{"formula": "cubic GeTe", "sg": "Fm-3m, No. 225", "xc": "r²SCAN", "net magnetic moment [μB per atom]": 0.00}
{"formula": "LaIrH6", "sg": "R-3m, No. 166", "xc": "PBE", "volume [Å³ per atom]": 9.8}
{"formula": "FeGeO3 clinopyroxene", "xc": "r²SCAN", "formation energy [eV per atom]": -1.61}
{"formula": "double perovskite Ba2MnWO6", "xc": "r2SCANh", "formation energy [eV per atom]": -2.81}
{"formula": "PH4Cl5", "sg": "Cm, No. 8", "xc": "r2SCAN+D4", "density [g/cm³]": 1.57, "energy above competing phases [meV/atom]": 59}
{"formula": "PdI4Cl2", "sg": "I41md, No. 109", "xc": "PBE", "formation energy [eV per atom]": -0.21}
{"formula": "MnNiAs", "sg": "P63mc, No. 186", "xc": "r²SCAN", "net magnetic moment [μB per atom]": 1.37}
{"formula": "As2S", "sg": "P21/m, No. 11", "xc": "HSE06", "calculated least direct gap [eV]": 0.40}
{"formula": "TlPrHg2Te4", "sg": "P3m1, No. 156", "xc": "r2SCAN+rVV10", "remark": "4f moments left out", "net magnetic moment [μB per atom]": 0.00}
{"formula": "EuBrCl", "sg": "P4/nmm, No. 129", "xc": "r2SCAN+rVV10", "net magnetic moment [μB per atom]": 2.33}
{"formula": "rock-salt YbS", "sg": "Fm-3m, No. 225", "xc": "r²SCAN", "volume [Å³ per atom]": 21.5, "experimental value": "volume 22.87 Å³/atom (diffraction)"}
{"formula": "YHS", "sg": "P-6m2, No. 187", "xc": "r2SCANh", "net magnetic moment [μB per atom]": 0.00}
{"formula": "perovskite CaTcO3", "xc": "r²SCAN", "volume [Å³ per atom]": 11.6, "experimental value": "volume 11.53 Å³/atom (4 K, diffraction)"}
{"formula": "LuNiAlSi2", "sg": "I-4m2, No. 119", "xc": "r²SCAN", "density [g/cm³]": 6.87, "energy above competing phases [meV/atom]": 78, "cohesive energy [eV/atom]": 4.98, "states at Fermi level [per eV per atom]": 0.32}
{"formula": "FeIrS4", "sg": "P21/c, No. 14", "xc": "r²SCAN", "formation energy [eV per atom]": -0.44}
{"formula": "LiMgN", "sg": "P42/mmc, No. 131", "xc": "r²SCAN", "net magnetic moment [μB per atom]": 0.00}
{"formula": "KSH", "sg": "P21/m, No. 11", "xc": "r²SCAN", "net magnetic moment [μB per atom]": 0.00}
{"formula": "CsCuTe2", "sg": "Pmmm, No. 47", "xc": "r²SCAN", "density [g/cm³]": 4.76, "energy above competing phases [meV/atom]": 56, "cohesive energy [eV/atom]": 2.85, "states at Fermi level [per eV per atom]": 0.242}
{"formula": "KHI2", "sg": "I4/mcm, No. 140", "xc": "r2SCAN+rVV10", "volume [Å³ per atom]": 33.2}
{"formula": "Tl2TeBr6", "sg": "P4/mnc", "xc": "r²SCAN", "net magnetic moment [μB per atom]": 0.00}
{"formula": "RbSnI3", "sg": "Pnma, No. 62", "xc": "r²SCAN", "shear modulus [GPa]": 7, "Young's modulus [GPa]": 18}
{"formula": "EuIrCu", "sg": "Imma, No. 74", "xc": "r²SCAN", "largest atomic moment [μB]": 6.77, "magnetisation [T]": 1.49, "size of the spin polarisation at Fermi level [%]": 30, "lead of parallel spins over the best other order [meV per magnetic atom]": 45}
{"formula": "KLi2Ag3S3", "sg": "P63/mcm, No. 193", "xc": "HSE06", "calculated band gap [eV]": 1.80}
{"formula": "BeHfN2", "sg": "P63mc", "xc": "r²SCAN", "volume [Å³ per atom]": 10.4}
{"formula": "LiAg2Ge", "sg": "Fm-3m, No. 225", "xc": "PBE", "formation energy [eV per atom]": -0.17}
{"formula": "MoIrPt", "sg": "Pnma, No. 62", "xc": "r²SCAN", "density [g/cm³]": 18.04, "cohesive energy [eV/atom]": 6.46, "states at Fermi level [per eV per atom]": 0.639}
{"formula": "szmikite (MnSO4·H2O)", "xc": "r2SCAN+U+rVV10", "volume [Å³ per atom]": 10.4, "experimental value": "volume 10.59 Å³/atom (diffraction)"}
{"formula": "YFeCo3B", "sg": "P6/mmm, No. 191", "xc": "r²SCAN", "magnetisation [T]": 0.00, "size of the spin polarisation at Fermi level [%]": 0.0, "experimental value": "saturation moment per atom 0.717 μB"}
{"formula": "Ta3CN", "sg": "Pnma, No. 62", "case": "no spin", "xc": "r2SCAN+rVV10", "calculated band gap [eV]": 0.00}
{"formula": "KVF3", "sg": "C2221, No. 20", "xc": "r2SCAN+U", "largest atomic moment [μB]": 2.22, "magnetisation [T]": 0.00, "lead of parallel spins over the best other order [meV per magnetic atom]": -75}
{"formula": "Nb2O5", "sg": "Cmm2, No. 35", "xc": "r²SCAN", "formation energy [eV per atom]": -2.87, "experimental value": "Nb2O5 (high-temperature form, P2/m): formation enthalpy -454 kcal/mol (298 K)"}
{"formula": "BaNiO2", "sg": "Ima2, No. 46", "xc": "r2SCAN+U", "volume [Å³ per atom]": 16.7, "experimental value": "BaNiO2 (Cmcm): volume 15.66 Å³/atom (diffraction)"}